First-principles data

As measured, KBrO3 (R3m) has a volume of 16.95 Å³/atom (diffraction). We ran DFT (r2SCAN) on KBrO3 in R3m and found that its mean atomic volume is 16.9 A^3/atom.
We ran DFT (r2SCAN) on GdAgTl6 in Fm-3m and found that its enthalpy of formation is -0.06 eV atom⁻¹.
We ran DFT-PBE on WS2 in P6_3/mmc and found that its net magnetic moment μ is 0.00 Bohr magnetons per atom.
We ran r2SCAN+U on Sr3CoO5 in P-43m and found that its enthalpy of formation is -2.35 eV atom⁻¹.
We ran r2SCAN with independent particles and HSE06's gap, where absorption reaches 1 per μm on Tl2MgO4 in P4_122 (gap: HSE06, wavelength: 808, thickness: 500) (remark: 0.53 eV above the gap) and found that its photon energy at α = 1 × 10⁴ cm⁻¹ is 1.63 eV.
We ran DFT (r2SCAN) on CaV2N2 in R-3m and found that its largest site-resolved magnetic moment is 0.77 Bohr magnetons, its magnetization is 0.00 T, its absolute spin polarisation at the Fermi level is 0.0 % and its magnetic energy difference ΔE = E_other − EFM (lowest-energy other order) is -5 meV per magnetic atom.
As measured, BiPO4 (P21/m) has a density of 6.323 g/cm³. We ran hybrid DFT (HSE06) on BiPO4 in P21/m and found that its computed minimum direct band gap is 5.71 eV, its crystallographic density Dx is 6.06 g/cm^3 and its decomposition energy ΔEd (compound minus competing phases) is -92 meV per atom.
We ran r2SCAN+rVV10 on PbCdI2Br2 in C2/m and found that its crystallographic density Dx is 5.68 g/cm^3, its decomposition energy ΔEd (compound minus competing phases) is 30 meV per atom and its cohesion energy is 2.58 eV atom⁻¹.
When Na3Sb (Na3As type, P63/mmc) is measured, the density is 2.67 g/cm³. We ran DFT (r2SCAN) on cubic Na3Sb in Fm-3m and found that its crystallographic density Dx is 3.05 g/cm^3, its decomposition energy ΔEd (compound minus competing phases) is 23 meV per atom and its cohesion energy is 2.00 eV atom⁻¹.
When Fe3Co4As in Im-3m is calculated with DFT (r2SCAN), the mean atomic volume is 11.7 A^3/atom.
We ran DFT-PBE on CuBeAlS3 in C222 and found that its mean atomic volume is 17.3 A^3/atom.
When Si(NH3)H4 in R3m is calculated with r2SCAN+D4, the mean atomic volume is 10.4 A^3/atom.